Within GGA-PBEsol, V2Al (I4/mcm) is found to have a mean atomic volume of 14.1 Å^3/atom. Ni2P (I4/mcm) was studied in SCAN (remark: doubtful: it includes the strain energy of another functional's geometry), where its ΔHf equals -0.27 eV per atom. Experimentally, Ni2P (P-62m) has a formation enthalpy of -44 kcal/mol (298 K). Within GGA-PBEsol, Nb2Ir2In (P4/mbm) (keeping the Nb2Co2In lattice) is found to have a mean density of states in a window of roughly ±0.2 eV centred on EF of 0.565 states/eV per atom. Within GGA-PBEsol, Ga4Al3N3Sb4 (R3m) is found to have a mean atomic volume of 20.0 Å^3/atom. SrPtSn (P213) was studied in r²SCAN+rVV10, where its mean atomic volume equals 28.0 Å^3/atom. Experimentally, SrPtSn (Pnma) has a volume of 23.97 Å³/atom (diffraction). Sr2CoB2O6 (C2/m) (+3% biaxial strain in the (001) plane, other dimensions held) was studied in GGA-PBEsol, where its mean density of states in a window of roughly ±0.4 eV centred on EF equals 0.355 states/eV per atom, its spin polarisation near the Fermi level equals -98.62 %, its largest local magnetic moment (spin contribution) equals 2.584 μB, its strain energy per atom equals 21.87 meV atom⁻¹ and its mean biaxial stress (tension positive) equals 8.049 GPa. Within HSE06 hybrid DFT, CaSbO3 (C2/m) is found to have a bulk modulus B0 of 148 GPa. TaW7 (P4/mmm) was studied in GFN1-xTB (tight binding), where its lowest zone-centre optic mode frequency (negative when imaginary) equals 109.5 cm^-1. Within HSE06 hybrid DFT, CaF2 (Fm-3m) (biaxial ε∥ = +1.5%, (110) plane) is found to have a mean atomic volume of 13.9 Å^3/atom. Experiment gives unstrained CaF2 (Fm-3m) a volume of 13.59 Å³/atom (diffraction). ZrNbGe (I4/mmm) was studied in MACE-MPA-0 (machine-learned potential), where its elastic tensor component C44 equals 90.29 GPa and its Hill-averaged Poisson ratio equals 0.291. Within HSE06 hybrid DFT, Sr3MnN3 (P63/m) (FM state) is found to have a largest local magnetic moment (spin contribution) of 1.831 μB. TaNbSe (I4mm) was studied in DFT-LDA (remark: doubtful: it includes the strain energy of another functional's geometry), where its relative energy vs. the P4mm ordering with 54% heteroatomic pairs equals -15.60 meV atom⁻¹. Within optPBE-vdW, SrCoPdO6 (P-31m) ([0001] axis strained uniaxially by -2%) is found to have a largest local magnetic moment (spin contribution) of 1.109 μB. Lu6CN2 (C2/m) was studied in r2SCAN meta-GGA, where its mean density of states in a window of roughly ±0.2 eV centred on EF equals 0.485 states/eV per atom, its shear modulus (VRH average) equals 53.94 GPa, its Hill-averaged Young's modulus equals 135.7 GPa, its Hill-averaged Poisson ratio equals 0.257, its longitudinal wave speed cL in a polycrystal equals 3.959 km s⁻¹ and its transverse sound velocity vt of the polycrystalline aggregate equals 2.263 km s⁻¹. Within HSE12s, AlB2-type TaB2 (P6/mmm) is found to have a mean density of states in a window of roughly ±0.2 eV centred on EF of 0.286 states/eV per atom and a mean Fermi speed of 10.13 10⁵ m/s. MnCo2Mg3 (P4/mmm) (keeping the MnCo2Tl3 lattice) was studied in r2SCAN meta-GGA, where its net spin moment equals 1.23 Bohr magnetons per atom. Within SevenNet-l3i5 (machine-learned potential), BaAl2Zr2O8 (P-3) is found to have a bulk modulus B0 of 63 GPa. ordered Ag2Al0.5Ga0.5 (Pmc21) was studied in vdW-DF2, where its mean density of states in a window of roughly ±0.4 eV centred on EF equals 0.239 states/eV per atom. Within HSE06 hybrid DFT, Ca2SnMg2Se5 (I4mm) (keeping the Pb2SnMg2Se5 lattice) is found to have a calculated minimum vertical band gap of 0.973 eV. Sr2Ni3O8 (C2/m) was studied in r2SCAN meta-GGA, where its average electron effective mass equals 2.27 mₑ. Within PET-OMat-S (machine-learned potential), Ta3Pd (Cmcm) is found to have a ΔHf of -0.08 eV per atom. Within HSE06 hybrid DFT, Mg2PbZnTe4 (Pm) is found to have an average electron effective mass of 0.42 mₑ. orthorhombic-I ZrO2 (Pbca) was studied in r2SCAN meta-GGA, where its cell parameter a equals 5.101 Å, its b-axis length equals 10.10 Å, its unit-cell parameter c equals 5.273 Å, its crystallographic density Dx equals 6.027 g cm⁻³, its mean nearest-neighbor separation equals 2.088 Å and its distance from zirconium to the closest atom in its first coordination shell equals 2.053 Å. Measurements on ZrO2 (Pbca) find a = 10.086, b = 5.261, c = 5.091 Å (powder, time-of-flight neutron diffraction, on the paper's own axes). Measurements on ZrO2 (baddeleyite, P21/c) find a density of 5.73 g/cm³ (single crystal, approximate, natural mineral). Within MS2, Mn2N (Pnnm) is found to have a mean density of states in a window of roughly ±0.2 eV centred on EF of 0.543 states/eV per atom, a spin polarisation near the Fermi level of -14.55 % and a largest local magnetic moment (spin contribution) of 2.418 μB. As measured, Mn2N (orthorhombic, Pbcn) has an ordered moment of 1.6 μB (for Mn, 120 K).